{"compound": "Cs3Zn4Sb5O18", "space_group": "P-1, #2", "method": "r2SCAN+rVV10", "G [GPa]": 25.6, "Young's modulus E [GPa]": 67.9}
{"compound": "K2SrMgBi2", "space_group": "Pmc21", "method": "r2SCAN+rVV10", "formation enthalpy [eV/atom]": -0.75}
{"compound": "RaB2C2", "space_group": "P4/mbm, #127", "method": "r2SCAN", "mass density [g cm⁻³]": 6.44, "atomization energy per atom [eV/atom]": 6.00, "electronic density of states at the Fermi level N(EF) [per eV per atom]": 0.019}
{"compound": "NbF3", "space_group": "Pm-3m, #221", "method": "PBE", "mass density [g cm⁻³]": 3.46, "E_hull (compound itself excluded from the hull) [meV per atom]": 204, "atomization energy per atom [eV/atom]": 5.28, "electronic density of states at the Fermi level N(EF) [per eV per atom]": 0.56, "experiment": "density = 4.02 g/cm³"}
{"compound": "full-Heusler Co2MnSn", "method": "r2SCAN", "V/N [Å³/atom]": 13.2, "experiment": "volume = 13.57 Å³/atom (diffraction)"}
{"compound": "K2MoCl6", "space_group": "Fm-3m", "method": "PBE", "formation enthalpy [eV/atom]": -1.45, "experiment": "formation enthalpy = -1475 kJ/mol (single crystal, 298 K)"}
{"compound": "Cs2NaInH6", "space_group": "Fm-3m, #225", "method": "r2SCANh", "calculated smallest valence-to-conduction band separation at the same k-point [eV]": 2.76, "mass density [g cm⁻³]": 3.94, "E_hull (compound itself excluded from the hull) [meV per atom]": 4}
{"compound": "CsZnAs", "space_group": "P63/mmc, #194", "method": "DD-r2SCANH with spin-orbit coupling", "minimum direct energy gap less the fundamental gap with the dielectric-dependent hybrid DD-r²SCANH [eV]": 0.08}
{"compound": "Rb2CuP", "space_group": "Cmcm", "method": "PBE", "mass density [g cm⁻³]": 3.64, "E_hull (compound itself excluded from the hull) [meV per atom]": -18, "atomization energy per atom [eV/atom]": 2.43}
{"compound": "Na3ScI2Br4", "space_group": "P21/c", "method": "r2SCAN+rVV10", "magnetic moment [Bohr magnetons per atom]": 0.00}
{"compound": "U2O2Cl5", "space_group": "Cmcm, #63", "method": "r2SCAN", "magnetic moment [Bohr magnetons per atom]": 0.00}
{"compound": "RbYS2", "space_group": "P4/nmm, #129", "method": "r2SCAN+rVV10", "magnetic moment [Bohr magnetons per atom]": 0.00}